Crystal & Space group & System & experimental value & Functional & Remark & Result \\
\hline
LaLuW$_{2}$O$_{8}$ & C2 & - & - & DFT (PBEsol) & - & density of states within about 0.4 eV of the Fermi energy 0.426 states/eV per atom; E$_{mix}$ (ref. LuWO$_{4}$ and LaWO$_{4}$, both C2/c) 12.37 meV atom⁻¹ \\
L10 CoNi & - & - & CoNi (alloy, Fm-3m): ordered moment = 1.8 μB (for Co, neutron diffuse scattering) & DFT (PBEsol) & - & density of states within about 0.4 eV of the Fermi energy 1.175 states/eV per atom; spin polarization near the Fermi level -69.98 %; maximum local spin moment 1.641 μB; ΔH$_{mix}$ from the Fm-3m end members Ni and Co -4.065 meV atom⁻¹ \\
WAl$_{12}$ & Im-3 & Ti$_\text{Al}$ center, 8.33% Ti-doped & - & r2SCAN+SOC & - & density of states within about 0.4 eV of the Fermi energy 0.454 states/eV per atom \\
HfNb2VN4 & P3m1 & neutral N vacancy (next to 3 Hf and 3 Nb), 32-atom cell & - & DFT (PBEsol) & - & density of states within about 0.4 eV of the Fermi energy 0.394 states/eV per atom \\
V3Se4 & C2/m & - & - & DFT (PBEsol) & - & density of states within about 0.4 eV of the Fermi energy 0.631 states/eV per atom; spin polarization near the Fermi level 15.52 %; maximum local spin moment 1.504 μB \\
Fe$_{7}$Ni & I4/mmm & Mn$_\text{Fe}$ center (site 2 of 3), substituted fraction x = 1/28 & - & DFT (PBEsol) & - & density of states within about 0.4 eV of the Fermi energy 1.126 states/eV per atom; spin polarization near the Fermi level -3.56 %; cell spin magnetic moment 65.85 μB; maximum local spin moment 2.457 μB \\
Ba5SrLa2In8 & I4/mmm & - & - & DFT (r2SCAN) & - & density of states within about 0.4 eV of the Fermi energy 0.631 states/eV per atom \\
WMoRhCo$_{5}$ & Amm2 & - & - & DFT (r2SCAN) & - & density of states within about 0.4 eV of the Fermi energy 0.636 states/eV per atom; spin polarization near the Fermi level 3.04 %; maximum local spin moment 0.953 μB \\
Zr$_{2}$TaS$_{6}$ & - & 2D form & - & r2SCAN+SOC & doubtful & density of states within about 0.4 eV of the Fermi energy 0.400 states/eV per atom \\
Sc$_{2}$Pt$_{3}$Al & R-3m & Sc$_\text{Al}^{0}$ center, 24-atom host supercell & - & DFT (r2SCAN) & - & density of states within about 0.4 eV of the Fermi energy 0.539 states/eV per atom \\
Nb$_{3}$WMo$_{2}$ & Cmmm & Nb$_\text{Mo}^{0}$ center, 24-atom host supercell & - & DFT (r2SCAN) & - & density of states within about 0.4 eV of the Fermi energy 0.737 states/eV per atom \\
Sc6Sb3AsSe2 & C2/m & neutral Sb-on-Se antisite, 36-atom cell & - & DFT (PBEsol) & - & density of states within about 0.4 eV of the Fermi energy 0.354 states/eV per atom \\
YAuBi$_{2}$ & P4/mmm & Y$_\text{Bi}^{0}$ center, 32-atom host supercell & - & DFT (PBEsol) & - & density of states within about 0.4 eV of the Fermi energy 0.452 states/eV per atom \\
V$_{2}$MoFe & P4/mmm & C$_\text{i}^{0}$ center, 32-atom host supercell & - & DFT (PBEsol) & doubtful: the average over energy may be far from the value at the Fermi level itself, and can even change the other way & density of states within about 0.4 eV of the Fermi energy 0.760 states/eV per atom \\
BaMg$_{2}$AgIn & I4mm & - & - & MS-PBEl & - & density of states within about 0.4 eV of the Fermi energy 0.703 states/eV per atom \\
ZrNbTe$_{4}$ & P-3m1 & H$_\text{i}^{0}$ center, 24-atom host supercell & - & rev-vdW-DF2 & - & density of states within about 0.4 eV of the Fermi energy 0.474 states/eV per atom \\
Ti$_{2}$WMoSe$_{8}$ & Imm2 & Sb$_\text{Se}$ center (site 3 of 4), substituted fraction x = 1/16 & - & HSE06+D3(BJ) & - & density of states within about 0.4 eV of the Fermi energy 0.206 states/eV per atom \\
LiNi2P2 & I4/mmm & Cd substituting for Li, 1 in 5 & - & optB86b-vdW & - & density of states within about 0.4 eV of the Fermi energy 0.498 states/eV per atom \\
K2NiF4-type Sr$_{2}$RuO$_{4}$ & - & - & - & hybrid DFT (HSE06) & - & density of states within about 0.4 eV of the Fermi energy 0.389 states/eV per atom \\
Cr3Si-type Nb$_{3}$Si & - & Mg$_\text{Nb}$ center, substituted fraction x = 1/24 & - & r2SCAN+rVV10 & - & density of states within about 0.4 eV of the Fermi energy 0.852 states/eV per atom \\
Hf$_{3}$Ru$_{2}$Ir & P4/mmm & V$_\text{Hf}^{0}$ center (next to 8 Ru), 24-atom host supercell & - & BLYP & - & density of states within about 0.4 eV of the Fermi energy 0.327 states/eV per atom \\
Ca$_{5}$Ir$_{3}$O$_{12}$ & P-62m & - & - & PBEsol+SOC & - & density of states within about 0.4 eV of the Fermi energy 0.403 states/eV per atom \\
D022 MoNi$_{3}$ & - & V$_\text{Mo}^{0}$ center, 36-atom host supercell & - & DFT (r2SCAN) & - & density of states within about 0.4 eV of the Fermi energy 0.756 states/eV per atom \\
Ta$_{3}$WO$_{6}$ & R3 & - & - & mBEEF & - & density of states within about 0.4 eV of the Fermi energy 0.529 states/eV per atom \\
Co$_{3}$PtNi$_{2}$ & I4$_{1}$/amd & - & - & SOGGA & - & density of states within about 0.4 eV of the Fermi energy 1.177 states/eV per atom; spin polarization near the Fermi level -61.94 %; maximum local spin moment 1.731 μB \\
orthorhombic Cu$_{2}$GeSe$_{3}$ & - & Ga$_\text{Ge}$ center, substituted fraction x = 1/5 & - & DFT-LDA & - & density of states within about 0.4 eV of the Fermi energy 0.249 states/eV per atom \\
CuHfP$_{2}$ & P4/nmm & - & - & DFT (PBEsol) & - & density of states within about 0.4 eV of the Fermi energy 0.290 states/eV per atom \\
SrCaRhAgN & Pmmm & - & - & DFT (r2SCAN) & - & density of states within about 0.4 eV of the Fermi energy 0.369 states/eV per atom; G$_{VRH}$ 37.67 GPa; VRH Young's modulus 96.68 GPa; E$_{mix}$ (ref. Ca$_{2}$RhAgN and Sr$_{2}$RhAgN, both P4/mmm) 16.35 meV atom⁻¹; Poisson's ratio (Voigt–Reuss–Hill average) 0.283; aggregate compressional wave velocity V$_{P}$ 4.695 km/s \\
Zr4NbCN4 & R-3m & neutral Nb-on-Zr antisite (next to 3 C and 3 N), 30-atom cell & - & hybrid DFT (HSE06) & - & density of states within about 0.4 eV of the Fermi energy 0.276 states/eV per atom \\
Lu$_{5}$Rh$_{3}$ & P6$_{3}$/mcm & V$_\text{Lu}^{0}$ center (3-fold site), 32-atom host supercell & - & hybrid DFT (HSE06) & - & density of states within about 0.4 eV of the Fermi energy 0.493 states/eV per atom \\
HfAg$_{3}$ & P4/nmm & - & - & DFT (PBEsol) & - & density of states within about 0.4 eV of the Fermi energy 0.357 states/eV per atom \\
hexagonal MnCoGe & - & Pb$_\text{Mn}$ center, substituted fraction x = 1/12 & - & r2SCAN+rVV10 & - & density of states within about 0.4 eV of the Fermi energy 0.512 states/eV per atom; spin polarization near the Fermi level -19.51 %; cell spin magnetic moment 47.65 μB; maximum local spin moment 3.839 μB \\